PBEsol predicts that CuPt-ordered InGaP2 in R3m (under uniaxial strain of +1.5% in the [0001] direction) has a calculated direct gap E_g,dir of 0.589 eV. Experiment gives unstrained InGaP2 (CuPt-ordered, R3m) a band gap of 1.8 eV (298 K, spontaneously ordered sample, approximate value).
r²SCAN gives an ultrathin sheet of WTaS2Te2 a calculated bandgap energy of 0.00 eV.
WC gives PbFCl-type SrFI a calculated direct gap E_g,dir of 4.222 eV.
PET-OMat-S (machine-learned potential) gives Ru3Ni5Ge2Si2 in P3m1 a G_Hill of 53.59 GPa, a Young's modulus (Voigt–Reuss–Hill average) of 147.8 GPa, an elastic constant C11 of 328.8 GPa, an elastic constant C12 of 187.9 GPa, an elastic constant C13 of 140.5 GPa and an elastic constant C33 of 263.3 GPa.
revPBE predicts that HgPbSSe in R3m (remark: doubtful: the gap is so narrow that the bands may be inverted) has a direction-averaged hole mass m_h (harmonic mean) of 0.332 mₑ.
r²SCAN gives Ti2TaWRu4 in P4/mmm a ΔH_f of -0.40 eV/atom.
MACE-MPA-0 (machine-learned potential) predicts that MgCdO2 in P3m1 (on the lattice of MgZnO2) has a bulk modulus K of 203 GPa.
PBE gives Ta2S5 in Pmm2 a cell volume per atom of 22.9 Å3/atom.
PW91 predicts that ScInN2 in P4/mmm (under uniaxial strain of -2% in the [110] direction) has a lowest ω_opt(Γ) (< 0 if imaginary) of 131.7 cm⁻¹.
AM05 predicts that B3AsSb2 in I-4m2 has a ΔH_f of 0.29 eV/atom.
revPBE gives antiperovskite Fe3GaN (FM ordering) a magnetic moment of 1.06 Bohr magnetons per atom.
PBE+U predicts that calcite-type VBO3 in R-3c has a magnetic moment of 0.40 Bohr magnetons per atom. In the lab, it shows a saturation moment per atom of 0.362 μB (single crystal, static magnetisation).